Calculated properties

formula & space group & case & expt. & functional & remark & result \\
\hline
Ba$_2$La$_2$O$_2$S$_3$ & C2/m & - & - & SevenNet-0 (machine-learned potential) & - & volume 27 Å³/atom \\
TiPt2Ga & P63/mmc & - & - & BLYP & - & formation energy -0.8 eV/atom \\
HgSSe$_2$Zn$_2$ & P3m1 & - & - & DFT (r2SCAN) & - & lattice constant a 4.035 Å; lattice constant c 10.08 Å; density 6.091 g/cm³; mean distance to the nearest neighbour 2.434 Å \\
titanium(III) nitride & - & - & - & HISS & - & density of states within about 0.2 eV of the Fermi level 0.307 states/eV per atom; mean Fermi velocity 9.707 10⁵ m/s \\
ordered Ta$_{2.5}$Nb$_{0.5}$C$_2$ & P4/m & at a pressure of 3 GPa & - & BEEF-vdW & - & density of states within about 0.2 eV of the Fermi level 0.426 states/eV per atom \\
CGe$_3$Pb$_4$ & P3m1 & - & - & hybrid DFT (HSE06) & without LO-TO splitting & highest zone-center phonon 468 cm-1 \\
ordered Rb$_{0.5}$Na$_{0.5}$AgSeTe$_2$ & C2 & - & - & DFT (r2SCAN) & - & density 5.136 g/cm³; mean distance to the nearest neighbour 2.819 Å; lattice constant a 6.890 Å; lattice constant b 10.78 Å; lattice constant c 8.838 Å; β of the conventional cell 102.0 ° \\
ordered CdIn$_{0.5}$Al$_{1.5}$O$_4$ & R$\bar{3}$m & - & - & DFT-PBEsol & - & volume 11 Å³/atom \\
Au3CuAg2 & C2/m & +1.5% uniaxial strain along [010] & - & rev-vdW-DF2 & - & density of states within about 0.2 eV of the Fermi level 0.269 states/eV per atom \\
MgO$_3$V & Cmcm & uniaxially strained by -3% along [001] & - & DFT-PBEsol & - & magnetic moment 0.2 μB/atom \\
Cd5STe4 & Imm2 & - & - & hybrid DFT (HSE06) & - & calculated smallest direct gap 1.334 eV \\
Cs$_5$F$_4$FrH$_2$ & C2/m & - & - & DFT (r2SCAN) & - & mean distance from Fr to its 6 nearest neighbours 3.074 Å; mean distance from Cs to its 6 nearest neighbours 3.072 Å \\
B$_2$C$_2$Mg & Pnnm & +5.4% shear, axes [010] and [001] & - & r2SCAN+D3(BJ)-ATM & without LO-TO splitting & highest zone-center phonon 1173 cm-1 \\
ordered RbBr$_{0.75}$I$_{0.25}$ & Cmmm & - & - & GW (G0W0@HSE06) & - & calculated band gap 6.6 eV \\
beta-moly disilicide & - & -2.4% biaxial strain parallel to (10$\bar{1}$0) & - & DFT (r2SCAN) & - & lowest optical phonon at the zone centre (negative if imaginary) 201.0 cm⁻¹ \\
kesterite Cu2ZnSnSe4 & I-4 & -2% biaxial strain in the (001) plane & unstrained Cu2ZnSnSe4 (I-4): thermal conductivity = 3.2 W/(m K), thermal conductivity = 3.3 W/(m K) (300 K) & PET-MAD-S 1.6 (machine-learned potential) & - & mean lattice thermal conductivity at 300 K 5.864 W/(m K); lattice thermal conductivity across the c axis at 300 K 5.758 W/(m K); lattice thermal conductivity along the c axis at 300 K 6.076 W/(m K); mean lattice thermal conductivity at 300 K with a single isotope of each element 5.925 W/(m K) \\
AlCuPt & Ama2 & - & - & DFT-PBEsol & - & longitudinal speed of sound in a polycrystal 4.565 km/s; transverse speed of sound in a polycrystal 1.949 km/s; elastic Debye temperature 275.9 K \\
N$_7$Sc$_4$Y$_3$ & Immm & - & - & DFT-PBEsol & - & formation energy -1.9 eV/atom \\
AlCa$_3$O & Pm$\bar{3}$m & - & - & AM05 & - & density of states within about 0.2 eV of the Fermi level 0.704 states/eV per atom \\
C$_3$Sn$_2$ & I$\bar{4}$m2 & - & - & DFT (r2SCAN) & - & density 6.511 g/cm³; mean distance to the nearest neighbour 2.066 Å; lattice constant a 3.376 Å; lattice constant c 24.48 Å; mean distance from the Sn site to its 4 nearest neighbours 2.141 Å \\
AuCdCsTe$_2$ & Cmme & - & - & hybrid DFT (HSE06) & - & formation energy -0.7 eV/atom \\
BaNbO$_6$Ta & Cm & - & - & r2SCAN+rVV10 & - & calculated smallest direct gap 4.195 eV \\
CuMg2GaS4 & I-4 & - & - & DFT (r2SCAN) & - & electron effective mass 0.26 m_e \\
BiGeTe$_3$ & R$\bar{3}$ & - & - & r2SCAN+D3(BJ) & - & hole mass (harmonic mean over directions) 0.502 m_e \\
PbSe$_2$Sr & R$\bar{3}$m & - & - & DFT (LDA) & - & electron effective mass 0.20 m_e \\
Sr3Al2O6 & I4/mmm & - & - & DFT (r2SCAN) & - & volume 13 Å³/atom \\
γ-CuTi-type AgTi & - & +2.4% shear, axes [100] and [001] & - & EAM (force field) & - & energy relative to the unstrained cell 1.535 meV/atom; shear stress 1.141 GPa \\
Br$_4$GaHg & P$\bar{1}$ & at a pressure of 4.5 GPa & - & r2SCAN+D3(BJ) & - & lattice constant a 6.339 Å; lattice constant b 6.283 Å; lattice constant c 9.319 Å; density 6.276 g/cm³; mean distance to the nearest neighbour 2.350 Å; shortest distance from Hg to its first shell of neighbours 2.544 Å \\
AsIn$_2$N & P4/mmm & at a pressure of 8 GPa & - & AM05 & without LO-TO splitting & highest zone-center phonon 293 cm-1 \\
ordered GaAs$_{0.5}$Sb$_{0.5}$ & P3m1 & at a pressure of 8 GPa & - & DFT-PBEsol & without LO-TO splitting & highest zone-center phonon 288 cm-1 \\
SnSi6C & P-42m & - & - & DFT (r2SCAN) & - & formation energy 0.3 eV/atom \\
BBiS$_4$Sr & C2/m & - & - & DFT (r2SCAN) & - & hole mass (harmonic mean over directions) 0.645 m_e; highest zone-centre vibration of the computed cell 903.8 cm⁻¹ \\